Simulation summary

With r²SCAN+rVV10, we obtain for Ba3 Te5 Ti1 (space group Imm2) a density ρ of 6.09 g cm⁻³, a ΔE vs. competing phases of 42 meV per atom, a cohesive energy of the solid of 4.32 eV per atom and a total density of states (TDOS) at E<sub>F</sub> of 0.16 per eV per atom.

Calculations on Sc3ZnO (space group Pm-3m) with DFT (r2SCAN) yield an E<sub>surf</sub> for the lowest-energy termination of the most easily formed face of 1.31 J/m^2 and a work function of the most stable termination of the lowest-energy surface of 3.07 eV.

With vdW-DF3-opt2, we obtain for Bi2HgTe4 (space group R-3m) a density ρ of 8.21 g cm⁻³ and a total density of states (TDOS) at E<sub>F</sub> of 0.049 per eV per atom.

With the study of a defect (r²SCAN+rVV10, against HSE06's band edges), we obtain for interstitial H in bismuthinite (Bi2S3) (space group Pnma) a defect formation energy at mid-gap under the most favorable growth conditions of 0.53 eV.

Calculations on disodium tin trioxide (space group C2/c) with hybrid DFT (HSE06) yield a theoretical energy band gap of 4.39 eV. When Na2SnO3 (C2/c) is measured, the band gap is 4.2 eV (powder, diffuse reflectance at room temperature).

Calculations on As2 Ga1 Rb3 (space group Ibam) with hybrid DFT (HSE06) yield a theoretical energy band gap of 0.90 eV.

Calculations on an Al3 B1 C1(10-10) slab (space group P6<sub>3</sub>/mmc) with r²SCAN+rVV10 yield a surface energy γ of 1.95 J/m^2.

Calculations on a B2 Ir2 Si1(103) slab (space group I4/mmm) with DFT-PBE yield a surface energy γ of 1.11 J/m^2.